Simulation summary

Zr4Ir4Si3Ge (Pm) (-4.5% uniaxial strain along [100]) was studied in MACE-MPA-0 (machine-learned potential), where its volume per atom equals 16.3 A^3/atom.
Nb8Mo (I4/mmm, No. 139) was studied in GGA-PBEsol, where its volume per atom equals 17.2 A^3/atom.
Within GGA-PBEsol, CuCr2IO6 (R3, No. 146) is found to have a volume per atom of 10.5 A^3/atom.
Ti2CSb (P6_3/mmc, No. 194) was studied in PET-OMat-S (machine-learned potential), where its volume per atom equals 15.1 A^3/atom.
Within EAM (force field), Mo4WAl (C2/m) is found to have a volume per atom of 16.0 A^3/atom.
Within SevenNet-l3i5+D3(BJ) (machine-learned potential), Cd4Mg3S2Se5 (R3m, No. 160) (under biaxial strain of +2.4% in the (11-20) plane) is found to have a volume per atom of 21.4 A^3/atom.
Within GGA-PBEsol, BaCd4GeSi2 (P4/mmm, No. 123) is found to have a volume per atom of 22.9 A^3/atom.
MgZrPdHg (F-43m) was studied in WC, where its volume per atom equals 18.6 A^3/atom.
Within GGA-PBEsol, Sr2Fe3O5 (Cmmm, No. 65) (NM calculation) is found to have a volume per atom of 12.6 A^3/atom.
When VRu (Pm-3m) is measured, the volume is 13.50 Å³/atom (diffraction). Within PET-OMat-S (machine-learned potential), B2 VRu (Pm-3m, No. 221) (initially CsCl-type) is found to have a volume per atom of 13.6 A^3/atom.
In the lab, unstrained C14H4S12 (P21) shows a volume of 16.21 Å³/atom (210 K, diffraction). Within PET-MAD-S 1.6+D3(BJ) (machine-learned potential), C14H4S12 (P2_1, No. 4) (-0.8% [100] uniaxial strain) is found to have a volume per atom of 15.6 A^3/atom.
Pb4CdS3Se2 (I4/mmm, No. 139) (+1.2% [001] uniaxial strain) was studied in HSE, where its volume per atom equals 27.2 A^3/atom.
Within r²SCAN, Ti2TaAl3 (Cmmm, No. 65) (-2.4% [100] uniaxial strain) is found to have a volume per atom of 16.1 A^3/atom.
Pd5Ag2Sb (I4/mmm, No. 139) was studied in r²SCAN, where its volume per atom equals 16.1 A^3/atom.
Cd3HgS2Se2 (R3m, No. 160) was studied in r²SCAN, where its volume per atom equals 27.4 A^3/atom.
DyFe3B2 (P6/mmm, No. 191) was studied in PET-OMat-S (machine-learned potential), where its volume per atom equals 11.2 A^3/atom.
Rb2LaReN4 (I-4, No. 82) was studied in SevenNet-l3i5 (machine-learned potential) (remark: doubtful: it relaxed to a cell whose proportions differ from the given one's by over 8%), where its volume per atom equals 21.7 A^3/atom.
RuRh2Al3 (P4/mmm, No. 123) was studied in MACE-MPA-0 (machine-learned potential), where its volume per atom equals 13.5 A^3/atom.
C2H2N2O (Pnma) (at 4 GPa) was studied in HSE06+D3, where its volume per atom equals 9.4 A^3/atom.
Experimentally, C4H9N7 (P21/m) has a volume of 9.42 Å³/atom (273 K, diffraction). Within HSE06+D3(BJ), C4H9N7 (P2_1/m, No. 11) is found to have a volume per atom of 9.2 A^3/atom.
NaPb2Fe2N3 (C2/c, No. 15) was studied in r²SCAN, where its volume per atom equals 18.9 A^3/atom.
Within SevenNet-l3i5 (machine-learned potential), Sc6Cu2ZnAg3 (I4mm, No. 107) is found to have a volume per atom of 19.1 A^3/atom.
Within GGA-PBEsol, Mn2AlZn (P4/mmm) is found to have a volume per atom of 12.7 A^3/atom.
SnTe3 (P4/nmm) (started as P4/nmm) was studied in DFT-LDA, where its volume per atom equals 30.8 A^3/atom.